First-principles data

compound, symmetry, case, theory, formation energy [eV per atom], experimental value
W3Co2Ni, P-3m1, -, SevenNet-0 (machine-learned potential), 0.0, -
LaLuAl2O6, Pmma, Pmma order with 33% unlike pairs, DFT-PBE, -3.3, -
CoPt, Pm-3m, -, DFT-PBE, 0.1, "CoPt (P4/mmm): formation enthalpy -25 kJ/mol, or -0.13 eV/atom (thermochemical compilation)"
NbZrSi2O8, I-4m2, -, SevenNet-l3i5 (machine-learned potential), -2.8, -